Calculated properties

WC run on magnesium molybdate in P4/nbm finished: cell volume per atom = 11 A^3/atom [measured: MgMoO4 (C2/m): volume = 13.23 Å³/atom (293 K, diffraction)]
SevenNet-0 (machine-learned potential) run on Mg6Sc6Zr2Ti in Fmmm finished: enthalpy of formation = 0.0 eV atom⁻¹
rVV10 run on SnGe3Te4 in Pm, copper atom occupying a germanium lattice site (site 2 of 3), 1 in 12 finished: ΔE_sub = 0.7 eV
DFT (PBEsol) run on Sc2AlNbO7 (010) in Cm, 8.9 Å film finished: surface energy = 1.2 J/m2
HSE06 hybrid DFT run on Co4Pd2PtMn2 in C2/m finished: electronic DOS in a window of about ±0.4 eV centered on the Fermi energy = 0.312 states/eV per atom, spin polarization P close to the Fermi level = -32.88 %, highest spin moment of any atom = 3.990 μ_B
DFT (PBEsol) run on La3NiAl5 in P31m, Si substituting for Al (9-fold site), 1 in 15 finished: ΔE_sub = -0.8 eV
mTASK run on ZrTi3Te8 in R-3m, sheet, 1 layer (remark: doubtful) finished: vacuum work function = 4.6 eV
AM05 run on Sr3CaS4 in P4/mmm, (110) surface, 14.7 Å film finished: ionisation energy = 4.1 eV
r2SCAN meta-GGA run on Mg6ZnGa in C2/m, neutral carbon interstitial, 32-atom cell, from the pure elements finished: formation enthalpy = 0.5 eV
AM05 run on MgScPdNi in F-43m, neutral palladium antisite on the nickel site, 32-atom cell finished: electronic DOS in a window of about ±0.4 eV centered on the Fermi energy = 0.610 states/eV per atom
HSE06 hybrid DFT run on BaNiGa3 in I4mm (remark: doubtful: it includes the strain energy of another functional's geometry) finished: enthalpy of formation = -0.4 eV atom⁻¹
PBEsol+SOC run on Sr2Ru3O8 in C2/m finished: net magnetic moment μ = 0.1 Bohr magnetons per atom
WC run on Gd2Au2Sn (100) in P4/mbm, 3.9 Å film finished: spin polarization P close to the Fermi level = -28.76 %, highest spin moment of any atom = 6.934 μ_B
DFT (PBEsol) run on Ba6Os2N6O in R-3 finished: spin polarization P close to the Fermi level = 6.39 %, highest spin moment of any atom = 0.029 μ_B
r²SCAN+SOC run on Hf3ZrC4 in P4/mmm, neutral zirconium monovacancy, 32-atom cell, from the pure elements (remark: doubtful: it includes the strain energy of another functional's geometry) finished: formation enthalpy = 9.5 eV
MS0 run on PuWC2 in Pnma finished: electronic DOS in a window of about ±0.4 eV centered on the Fermi energy = 1.277 states/eV per atom, highest spin moment of any atom = 4.186 μ_B